With DFT (PBE), we obtain for cubic LaAlO3 in Pm-3m (+2.25% shear strain between [001] and [110]) a minimum optical phonon frequency ω_min at the Γ point (imaginary modes negative) of 121.8 cm⁻¹. With PET-MAD-S 1.6 (machine-learned potential), we obtain for ScInN2 in P4/mmm a minimum optical phonon frequency ω_min at the Γ point (imaginary modes negative) of 169.5 cm⁻¹. Calculations on Pb2GeSiO8 in Pm with MACE-MPA-0 (machine-learned potential) yield a minimum optical phonon frequency ω_min at the Γ point (imaginary modes negative) of 75.69 cm⁻¹. With revPBE, we obtain for VO2 in Fm-3m a minimum optical phonon frequency ω_min at the Γ point (imaginary modes negative) of -81.28 cm⁻¹. Calculations on As3Sb in Pm (at 2 GPa) with DFT (PBEsol) yield a minimum optical phonon frequency ω_min at the Γ point (imaginary modes negative) of 61.61 cm⁻¹. Calculations on Y2Sc5GaN8 in P4/mmm with SevenNet-l3i5 (machine-learned potential) yield a minimum optical phonon frequency ω_min at the Γ point (imaginary modes negative) of -100.8 cm⁻¹. Calculations on ZnAg6Cl8 in Fm-3m with PET-OMat-S (machine-learned potential) yield a minimum optical phonon frequency ω_min at the Γ point (imaginary modes negative) of 28.23 cm⁻¹. In the lab, unstrained Si3N4 (P63/m) shows an electronic permittivity of 4. In the lab, unstrained Si3N4 (amorphous) shows a refractive index of 2.05 (298 K). With DFT (PBE), we obtain for willemite-II Si3N4 in I-43d (-1% uniaxial strain along [001]) a minimum optical phonon frequency ω_min at the Γ point (imaginary modes negative) of 274.4 cm⁻¹, an average electronic part of the relative permittivity of 4.688, a n∞ (orientational average) of 2.165 and an optical birefringence (extraordinary minus ordinary) of -0.005. Calculations on LaReSbBi in I4/mmm with DFT (PBE) yield a minimum optical phonon frequency ω_min at the Γ point (imaginary modes negative) of -89.13 cm⁻¹. Calculations on 1T-NbTe2 in P-3m1 with DFT-LDA yield a minimum optical phonon frequency ω_min at the Γ point (imaginary modes negative) of 114.4 cm⁻¹. With PW91, we obtain for CdHgS2 in P-4m2 a minimum optical phonon frequency ω_min at the Γ point (imaginary modes negative) of 34.60 cm⁻¹. Calculations on Cd2Zn2S3Se in P3m1 (+0.5% biaxial strain in the (0001) plane) with Stillinger-Weber (force field) yield a minimum optical phonon frequency ω_min at the Γ point (imaginary modes negative) of 31.04 cm⁻¹.